When rock-salt NbC in Fm-3m (-0.8% biaxial strain in the (001) plane) is calculated with DFT (r2SCAN), the calculated band gap is 0.0 eV. In experiments on unstrained NbC (Fm-3m), the band gap is 0 eV (a metal, no gap).
When rock-salt strontium oxide (+0.75% equibiaxial strain in (001)) is calculated with DFT (LDA), the calculated band gap is 3.0 eV. When unstrained SrO (Fm-3m) is measured, the band gap is 5.7 eV.
When Na3ScIn2S6 in C2/m is calculated with DFT (PBEsol), the formation energy is -1.2 eV per atom.
We ran DFT (r2SCAN) on cristobalite-type boron arsenate (+1.5% equibiaxial strain in (001)) and found that its volume is 12 Å³ per atom. Experiment gives unstrained BAsO4 (I-4) a volume of 11.26 Å³/atom (diffraction).
We ran PET-OMat-S (machine-learned potential) on Mg2ZnO3 in No. 139 (+0.75% equibiaxial strain in (001)) and found that its volume is 10 Å³ per atom.
We ran DFT (PBE) on palladium monotelluride in No. 194 (in the ScTe lattice) (remark: doubtful) and found that its mean Fermi velocity is 4.317 10⁵ m/s.
When YGa2 in No. 191 is calculated with DFT (r2SCAN), the volume is 21 Å³ per atom. Experimentally, YGa2 (P6/mmm) has a volume of 21.05 Å³/atom (diffraction).
When defect chalcopyrite mercury gallium selenide in No. 82 is calculated with DFT (PBEsol) (remark: without LO-TO splitting), the highest zone-center phonon is 254 cm⁻¹.
We ran DFT (PBEsol) on elpasolite K2NaScF6 and found that its volume is 15 Å³ per atom. When it is measured, the volume is 15.20 Å³/atom (diffraction).
We ran PW91 on GaAl3As4 in P3m1 and found that its electron effective mass is 0.10 electron masses.
When ceria (CeO2) (pressure: 2.5 GPa) is calculated with DFT (PBEsol), the hole mass (harmonic mean over directions) is 1.327 m_e.
We ran DFT (PBEsol) on rock-salt tantalum carbide (+3.6% strain along [001], no Poisson relaxation) and found that its density of states within about 0.2 eV of the Fermi level is 0.325 states/eV per atom, its mean Fermi velocity is 9.331 10⁵ m/s, its Drude plasma energy (mean over directions) is 8.075 eV, its Drude plasma energy (in the basal plane) is 8.152 eV, its Drude plasma energy (along c) is 7.921 eV and its resistivity times mean free path, ρλ (mean over directions) is 7.146 10⁻¹⁶ Ω m². Measurements on unstrained TaC (Fm-3m) find a plasma energy of 7.9 eV (fit to optical phase data).